Measurements on MgAl2S4 (Pnma) find an optical gap of 4.33 eV (at 13 K, by optical absorption, on a single crystal) and a band gap of 4.14 eV (single crystal, 300 K, optical energy gap). When rhombohedral MgAl₂S₄ [R-3m] is calculated with HSE, the calculated E_g (direct) is 3.17 eV and the calculated band gap in the presence of spin-orbit coupling is 2.95 eV. We ran HSE on monoclinic Rb₂Y₂PaTe₆ [C2/m] and found that its calculated E_g (direct) is 2.22 eV. We ran HSE on rhombohedral Na₃LaS₃ [R-3] and found that its calculated E_g (direct) is 4.12 eV and its calculated band gap in the presence of spin-orbit coupling is 4.11 eV. When monoclinic Nd(OH)Se [P2₁/m] is calculated with HSE (remark: 4f levels left out), the calculated E_g (direct) is 3.50 eV. When tetragonal CsRbBr₂ [P4/mmm] is calculated with HSE, the calculated E_g (direct) is 5.43 eV, the calculated band gap in the presence of spin-orbit coupling is 5.23 eV and the calculated spin-orbit-corrected direct band-gap energy is 5.23 eV. We ran HSE on Sr3N2 [R-3c] and found that its calculated E_g (direct) is 1.15 eV and its calculated band gap in the presence of spin-orbit coupling is 1.01 eV. We ran HSE on orthorhombic Na₃Ca₂TaO₆ [Fddd] and found that its calculated E_g (direct) is 5.98 eV, its calculated band gap in the presence of spin-orbit coupling is 5.92 eV and its calculated spin-orbit-corrected direct band-gap energy is 5.93 eV. We ran HSE on tetragonal Fr₂CuMnCl₆ [I4/mmm] and found that its calculated E_g (direct) is 1.90 eV and its calculated band gap in the presence of spin-orbit coupling is 1.80 eV. We ran r2SCAN+U on Mn2V3Sb(PO4)6 [P1] and found that its calculated E_g (direct) is 1.62 eV and its calculated band gap in the presence of spin-orbit coupling is 1.60 eV. We ran HSE on monoclinic BaBeNpS₄ [P2₁/m] and found that its calculated E_g (direct) is 1.35 eV. When monoclinic KV₅Se₈ [Cm] is calculated with r²SCAN, the calculated E_g (direct) is 0.22 eV. We ran HSE on monoclinic RbGaH₂AsO₄F₃ [C2/c] and found that its calculated E_g (direct) is 6.69 eV and its calculated band gap in the presence of spin-orbit coupling is 6.60 eV.